| Crystal | Symmetry | System | Theory | Remark | Result | experiment |
|---|---|---|---|---|---|---|
| Ba₂ZnSn (010) | P2₁/m, no. 11 | 12.0 Å slab | DFT-HSE06 | - | calculated bandgap 0.25 eV | - |
| ScAu₂Si (110) | Cmcm, no. 63 | 11.1 Å slab | optPBE-vdW | doubtful: it includes the strain energy of another functional's geometry | surface energy σ 1.37 J/m² | - |
| Hf₅TaRu₆ | Immm, no. 71 | neutral hafnium monovacancy (V_Hf) (site 3 of 3), 24-atom simulation cell, with respect to the elemental phases | optB88-vdW | doubtful: it includes the strain energy of another functional's geometry | energy of formation 3.01 eV | - |
| V₂Ni₈AlGa | P-1, no. 2 | - | BEEF-vdW | - | E_form -0.28 eV per atom | - |
| La₃Cu₂ (101) | I4/mmm, no. 139 | 7.1 Å slab | DFT-r2SCAN | - | electron work function 3.20 eV | - |
| Sc₅SnTe₅ (100) | C2/m, no. 12 | 12.2 Å slab | SOGGA | - | calculated bandgap 0.00 eV | - |
| NbRhCoGa (110) | F-43m, no. 216 | 8.6 Å slab | BEEF-vdW | - | D(E) averaged from about 0.2 eV below to about 0.2 eV above EF 0.778 states/eV per atom; spin polarisation near the Fermi level 8.54 %; highest spin magnetic moment among all atomic sites 0.902 μB | - |
| Fe₃Al₂ (010) | Fdd2, no. 43 | 12.3 Å slab | DFT-PBEsol | doubtful: the cells may differ in a second way, such as a distortion that only some of them made, so their differences needn't come from the stated change | electron work function 4.45 eV | - |
| Ti₃W (001) | Cmcm, no. 63 | 8.8 Å slab | DFT-PBEsol | - | D(E) averaged from about 0.2 eV below to about 0.2 eV above EF 1.505 states/eV per atom | - |
| MgPbSe₂ | C2/m, no. 12 | - | DFT-HSE06 | - | a 12.84 Å; b lattice parameter 5.944 Å; unit cell dimension c 8.342 Å; crystal density 6.428 g/cm^3; average nearest-neighbor distance ⟨dNN⟩ 2.804 Å; lattice angle β of the conventional cell 108.5 degrees | - |
| Fr₂ZnCdSbAs | Cm, no. 8 | - | DFT-PBEsol | - | calculated bandgap 0.00 eV | - |
| Sc₅Ru₄Au | P4/mmm, no. 123 | - | PET-MAD-S 1.6 (machine-learned potential) | without LO-TO splitting | highest-frequency Γ mode without LO–TO splitting 309 cm-1 | - |
| ScIn₅N₆ | P3m1, no. 156 | neutral indium monovacancy (V_In) (site 5 of 5), 36-atom host supercell | DFT-PBEsol | - | total spin moment ms of the cell 3 μB; highest spin magnetic moment among all atomic sites 0.479 μB | - |
| PdNi (001) | C2/m, no. 12 | 17.3 Å slab | DFT-PBEsol | - | D(E) averaged from about 0.2 eV below to about 0.2 eV above EF 1.539 states/eV per atom; spin polarisation near the Fermi level -75.74 %; highest spin magnetic moment among all atomic sites 0.818 μB | - |
| Pt₃TeS₅ | - | sheet | r2SCAN+D3(BJ)-ATM+SOC | doubtful | ionization energy 5.50 eV | - |
| Hg₂ZnS₂Se | Cm, no. 8 | sulfur-site phosphorus (P_S) (site 4 of 4), 1 out of 12 | PET-OMat-S (machine-learned potential) | - | energy of substitution 1.23 eV | - |
| CdZn₅S₅Se | Cm, no. 8 | neutral sulfur monovacancy (V_S) (site 5 of 5), 36-atom simulation cell, with respect to the elemental phases | WC | doubtful: it includes the strain energy of another functional's geometry | energy of formation 3.72 eV | - |
| Nb₈Sn | I4/mmm, no. 139 | - | HSE12 | - | D(E) averaged from about 0.2 eV below to about 0.2 eV above EF 0.779 states/eV per atom | - |
| AgSbS2 | P4mm | - | DFT-PBEsol | - | mean atomic volume 21.1 Å³ per atom | AgSbS2 (C2/c): volume 23.17 Å³/atom (diffraction) |
| In2Al4Te5Se | Cm | - | DFT (LDA) | - | mh* (harmonic average over directions) 1.021 m0 | - |
| MgLa2PtO6 | P21/c | (010) surface, 8.5 Å film | DFT-HSE06 | - | ionization energy 6.03 eV | - |
| Ca₂Ga₂Al₅ | P4/mmm, no. 123 | neutral gallium-on-aluminum antisite (Ga_Al) (10-fold site), 36-atom host supercell | rev-vdW-DF2 | - | D(E) averaged from about 0.4 eV below to about 0.4 eV above EF 0.336 states/eV per atom | - |
| CdHgZn₂Te₂Se₂ | Pm, no. 6 | - | DFT-PBEsol | doubtful: the gap is so narrow that the bands may be inverted | average electron effective mass 0.04 m0 | - |
| MoAl₅ | R-3c, no. 167 | aluminum-site nickel (Ni_Al) (next to 9 Al and 3 Mo), 1 out of 40 | DFT-r2SCAN | - | D(E) averaged from about 0.4 eV below to about 0.4 eV above EF 0.224 states/eV per atom | - |
| stannite Cu₂CdSiTe₄ | - | cadmium-site gallium (Ga_Cd), 1 out of 4 | DFT-r2SCAN | doubtful | total spin moment ms of the cell 0.481 μB; highest spin magnetic moment among all atomic sites 0.070 μB | - |
| Zn₂ZrTi₃O₁₀ | Cm, no. 8 | - | BLYP | - | average electron effective mass 2.76 m0 | - |
| germanium disulfide (GeS₂) | I-42d, no. 122 | sulfur-site bismuth (Bi_S), 1 out of 20 | DFT-PBEsol | - | total spin moment ms of the cell 1 μB; highest spin magnetic moment among all atomic sites 0.314 μB | - |
| AgAl | I4mm, no. 107 | neutral silver monovacancy (V_Ag) (site 2 of 4), 24-atom host supercell | mBEEF | - | D(E) averaged from about 0.4 eV below to about 0.4 eV above EF 0.348 states/eV per atom | - |
| Pb2SnS2Te | P-3m1 | neutral Te-on-S antisite, 24-atom cell, from the pure elements | LAK | - | energy of formation 0.23 eV | - |
| Nb₅Cr (010) | Cmmm, no. 65 | 6.7 Å slab | HSE12s | - | calculated bandgap 0.00 eV | - |
| La3CoGa3Sn2 | P-62m | (10-10) surface, 12.8 Å film | GAM | - | D(E) averaged from about 0.2 eV below to about 0.2 eV above EF 0.771 states/eV per atom | - |
| VW2Fe4Ga | Pmmm | - | DFT-r2SCAN | doubtful | average nearest-neighbor distance around W (CN = 8) 2.582 Å | - |